Computed values

- orthorhombic CoHoO3 [Pnma, #62]: BLYP lattice parameter a 5.555 Å, lattice parameter b 7.460 Å, c 5.201 Å [expt.: a = 5.416, b = 7.375, c = 5.144 Å (diffraction, on the paper's own axes)]
- Ca4GdO(BO3)3 [Cm]: vdW-DF2 lattice parameter a 8.211 Å, lattice parameter b 16.336 Å, c 3.607 Å, angle β between lattice vectors a and c 101.16 deg [expt.: a = 8.105, b = 16.032, c = 3.56 Å (295 K, powder XRD, on the paper's own axes)]
- β-AlK3F6 [I4/m, #87]: revPBE+D3 lattice parameter a 13.530 Å, c 8.730 Å
- defect chalcopyrite ZnGa2Se4 [I-4]: revPBE+D3 lattice parameter a 5.480 Å, c 10.839 Å [expt.: a = 5.496, c = 10.99 Å (defect chalcopyrite, 298 K, structure assignment uncertain)]